Calculated properties

Within PBEsol, monoclinic Ag$_{5}$In$_{4}$Sn (Cm, monoclinic) (biaxial ε$_{∥}$ = -1%, (010) plane) is found to have a volume per atom of 20.7 Å^3/atom.
Within PBE, double perovskite strontium magnesium tungstate (I4/m, tetragonal) (biaxial ε$_{∥}$ = -2%, (001) plane) is found to have a volume per atom of 12.5 Å^3/atom.
Within PBEsol, cubic Ir$_{2}$FeSn (Fm$\bar{3}$m, cubic) is found to have a volume per atom of 15.0 Å^3/atom.
Within r2SCAN, hexagonal Li$_{6}$CS (P$\bar{6}$m2, hexagonal) (remark: doubtful) is found to have a volume per atom of 12.1 Å^3/atom.
monoclinic CrMnPGe (Cm, monoclinic) (-1% uniaxial strain parallel to [100]) was studied in PBEsol (remark: doubtful), where its volume per atom equals 12.4 Å^3/atom.
Within PBEsol, tetragonal In$_{3}$As$_{2}$Sb (I$\bar{4}$m2, tetragonal) is found to have a volume per atom of 30.3 Å^3/atom.
Zr3TiN4 (R-3m) (-2% biaxial strain in the (0001) plane) was studied in PBEsol, where its volume per atom equals 10.9 Å^3/atom.
Within PBEsol, rhombohedral ZrTaCSi (R3m, rhombohedral) (at 6 GPa) is found to have a volume per atom of 14.3 Å^3/atom.
HfTi3O8 (P2) (+1% biaxial strain in the (001) plane) was studied in PET-OMAD-S+D3(BJ) (machine-learned potential), where its volume per atom equals 10.5 Å^3/atom.
tetragonal CaMoS$_{2}$Cl (I$\bar{4}$m2, tetragonal) was studied in LDA, where its volume per atom equals 22.7 Å^3/atom.
Within PBE, perovskite Ti$_{3}$AlC is found to have a volume per atom of 14.6 Å^3/atom.
Within TPSS, Sn5Si6 (C2/c) (at 8 GPa) is found to have a volume per atom of 19.5 Å^3/atom.
Experiment gives unstrained RuSb2 (Pnnm) a volume of 21.05 Å³/atom (diffraction). Within vdW-DF-C09, marcasite-type ruthenium diantimonide (Pnnm, orthorhombic) (biaxial ε$_{∥}$ = +1.2%, (001) plane) is found to have a volume per atom of 22.0 Å^3/atom.
Within GFN1-xTB (tight binding), GaB3N2As2 (P3m1) is found to have a volume per atom of 11.3 Å^3/atom.
Experimentally, InP (F-43m) has a volume of 25.27 Å³/atom (diffraction). rhombohedral indium phosphide (InP) (R$\bar{3}$m, rhombohedral) was studied in PBEsol, where its volume per atom equals 26.0 Å^3/atom.
monoclinic Sn$_{4}$SiGe$_{3}$ (Cm, monoclinic) (biaxial ε$_{∥}$ = +1.5%, (001) plane) was studied in PET-OMAD-S (machine-learned potential), where its volume per atom equals 28.6 Å^3/atom.
VTi3Si2Ge2 (Pm) (-2.4% biaxial strain in the (010) plane) was studied in SevenNet-0 (machine-learned potential), where its volume per atom equals 14.7 Å^3/atom.
tetragonal Pb$_{2}$Si$_{3}$Ge$_{5}$ (I$\bar{4}$m2, tetragonal) was studied in rev-vdW-DF2, where its volume per atom equals 26.2 Å^3/atom.
Measurements on CdGeP2 (I-42d) at ambient pressure find a volume of 22.15 Å³/atom (diffraction). Within SevenNet-l3i5 (machine-learned potential), CdGeP2 (R3m) (at 12 GPa) is found to have a volume per atom of 20.2 Å^3/atom.
Within PET-OMat-S (machine-learned potential), Ti2TaCo3 (Cm) is found to have a volume per atom of 13.7 Å^3/atom.
Within PBEsol, tetragonal Ag$_{3}$Au$_{5}$ (I4/mmm, tetragonal) is found to have a volume per atom of 16.8 Å^3/atom.
When unstrained GaAs (F-43m) is measured, the volume is 22.59 Å³/atom (diffraction). wurtzite GaAs (P63mc) (-1.5% biaxial strain in the (0001) plane) was studied in MACE-MPA-0 (machine-learned potential), where its volume per atom equals 23.2 Å^3/atom.
Within PBE, cubic magnesium cobaltite (MgCo$_{2}$O$_{4}$) (Fd$\bar{3}$m, cubic) (initial space group I41/amd) is found to have a volume per atom of 9.7 Å^3/atom.
Within PBE, tetragonal Sr$_{2}$TaSnO$_{6}$ (P4/mmm, tetragonal) is found to have a volume per atom of 14.3 Å^3/atom.
Within Stillinger-Weber (force field), orthorhombic Hg$_{2}$SSe (Pmc2$_{1}$, orthorhombic) is found to have a volume per atom of 26.6 Å^3/atom.
cubic BST50 (BaSrTi$_{2}$O$_{6}$) (Fm$\bar{3}$m, cubic) (-1.6% uniaxial strain parallel to [001]) was studied in rigid-ion Morse (force field), where its volume per atom equals 12.4 Å^3/atom.
Within PBE+D3(BJ), monoclinic SbVBr$_{8}$ (P2, monoclinic) (biaxial ε$_{∥}$ = -4.5%, (010) plane) is found to have a volume per atom of 29.1 Å^3/atom.
monoclinic TaNbMo$_{2}$Ir$_{4}$Si$_{4}$ (Pm, monoclinic) (biaxial ε$_{∥}$ = -2.4%, (001) plane) was studied in PBEsol, where its volume per atom equals 13.9 Å^3/atom.
Within MACE-MPA-0 (machine-learned potential), monoclinic InAlO$_{3}$ (Cm, monoclinic) is found to have a volume per atom of 11.8 Å^3/atom.
Experiment gives Mo6PbS8 (R-3) a volume of 18.63 Å³/atom (diffraction). Within PBEsol, Mo$_{6}$PbS$_{8}$ Chevrel phase is found to have a volume per atom of 18.2 Å^3/atom.
orthorhombic Ba$_{2}$TiSnO$_{6}$ (Amm2, orthorhombic) was studied in LDA+U, where its volume per atom equals 13.1 Å^3/atom.
Within vdW-DF-cx, orthorhombic WMo$_{3}$S$_{6}$Se$_{2}$ (Pmm2, orthorhombic) is found to have a volume per atom of 18.4 Å^3/atom.